{"compound": "MnAu", "space_group": "Pm-3m", "system": "on the lattice of MnHg", "method": "DFT-PBE", "magnetic moment per atom [μB per atom]": 0.00}
{"compound": "MnTiO3", "space_group": "R3c", "method": "DFT-r2SCAN", "magnetic moment per atom [μB per atom]": 0.00}
{"compound": "perovskite KCoF3", "space_group": "Pm-3m", "method": "SCAN", "magnetic moment per atom [μB per atom]": 0.60}
{"compound": "Pt5Ni3", "space_group": "Cmm2", "system": "-1% biaxial strain in the (100) plane", "method": "DFT-PBE", "magnetic moment per atom [μB per atom]": 0.49}
{"compound": "FeNiGe2", "space_group": "Pmc21, #26", "system": "-0.75% isotropic strain within the (001) plane", "method": "DFT-PBE", "magnetic moment per atom [μB per atom]": 0.26}
{"compound": "Li2Ni3SbO8", "space_group": "R-3m", "system": "+4.5% biaxial strain in the (0001) plane, other dimensions held", "method": "DFT-PBEsol", "magnetic moment per atom [μB per atom]": 0.21}
{"compound": "LiVF3", "space_group": "R-3", "method": "mBJ", "magnetic moment per atom [μB per atom]": 0.00}
{"compound": "juangodoyite (Na2CuC2O6)", "method": "PBE+U+D3(BJ)", "magnetic moment per atom [μB per atom]": 0.09}
{"compound": "VMoBr6", "space_group": "P-31m, #162", "method": "vdW-DF-cx", "magnetic moment per atom [μB per atom]": 0.45}
{"compound": "MnSe2", "space_group": "Pa-3", "method": "HSE03", "remark": "doubtful: the k-mesh, or the interpolation on it, may be too coarse", "magnetic moment per atom [μB per atom]": 0.34, "experiment": "MnSe2 (P-3m1): saturation moment per atom 1.3 μB (monolayer, film, approximate, MBE-grown on GaSe-seeded GaAs)"}
{"compound": "MnP-type FeAs", "space_group": "Pnma", "system": "-1.2% biaxial strain in the (010) plane", "method": "WC", "magnetic moment per atom [μB per atom]": 0.00}
{"compound": "KNiF4", "space_group": "C2/m", "method": "DFT-r2SCAN", "magnetic moment per atom [μB per atom]": 0.08}
{"compound": "Ba2Mn3As2O2", "space_group": "I-4m2", "system": "-1% uniaxial strain along [110]", "method": "revPBE", "magnetic moment per atom [μB per atom]": 0.48}
{"compound": "Mn2BO4", "space_group": "P21/c", "method": "PBE+U", "magnetic moment per atom [μB per atom]": 1.29}
{"compound": "VMoSe4", "space_group": "P-6m2", "method": "DFT (LDA)", "magnetic moment per atom [μB per atom]": 0.13}
{"compound": "PVO4", "space_group": "Cmmm, #65", "method": "DFT (LDA)", "remark": "not the ground state", "magnetic moment per atom [μB per atom]": 0.21}
{"compound": "VSnS2Se2", "space_group": "P3m1, #156", "system": "-1% isotropic strain within the (0001) plane", "method": "PBE+D3(BJ)", "magnetic moment per atom [μB per atom]": 0.17}
{"compound": "GeReS2Se2", "space_group": "P3m1, #156", "system": "at the lattice parameters of PdReS2Se2", "method": "DFT (LDA)", "magnetic moment per atom [μB per atom]": 0.09}
{"compound": "CrMoCN", "space_group": "R3m, #160", "method": "SCAN", "remark": "doubtful", "magnetic moment per atom [μB per atom]": 0.29}
{"compound": "BaSrNiWO6", "space_group": "F-43m, #216", "method": "DFT-PBE", "magnetic moment per atom [μB per atom]": 0.20}
{"compound": "cubic BaRuO3", "system": "at a pressure of 4 GPa", "method": "DFT-r2SCAN", "remark": "doubtful", "magnetic moment per atom [μB per atom]": 0.44, "experiment": "BaRuO3 (3C cubic perovskite, Pm-3m) at ambient pressure: saturation moment per atom 0.16 μB"}
{"compound": "Co4InTl", "space_group": "P-6m2", "system": "at 2 GPa", "method": "DFT-PBE", "magnetic moment per atom [μB per atom]": 0.69}
{"compound": "MoCl3", "system": "2D form, in-plane ε_xx = ε_yy = +3.6%", "method": "DFT-PBE", "magnetic moment per atom [μB per atom]": 0.00}
{"compound": "BaSr2Ru3O9", "space_group": "Cmmm, #65", "system": "-1.5% isotropic strain within the (100) plane", "method": "DFT-PBE", "remark": "doubtful", "magnetic moment per atom [μB per atom]": 0.34}